DFT results

Q: What does HSE06 give for Zr₃NiN (#63) (remark: without LO-TO splitting)?
A: The highest phonon wavenumber at q = 0 (without LO–TO splitting) is 508 1/cm.

Q: What does r2SCAN give for Ge₃Si₇ (#44) (under uniaxial strain of +1% in the [010] direction, other dimensions fixed) (remark: without LO-TO splitting)?
A: The highest phonon wavenumber at q = 0 (without LO–TO splitting) is 499 1/cm.
Measurements on Ge3Si7 (alloy, Fd-3m) find a highest zone-centre phonon of 499 cm⁻¹ (film, Raman).

Q: What does r2SCAN give for Ca₃SbBrCl₂ (#123) (remark: without LO-TO splitting)?
A: The highest phonon wavenumber at q = 0 (without LO–TO splitting) is 264 1/cm.

Q: What does PET-MAD-S 1.6 (machine-learned potential) give for LuInGa (#187) (remark: without LO-TO splitting)?
A: The highest phonon wavenumber at q = 0 (without LO–TO splitting) is 191 1/cm.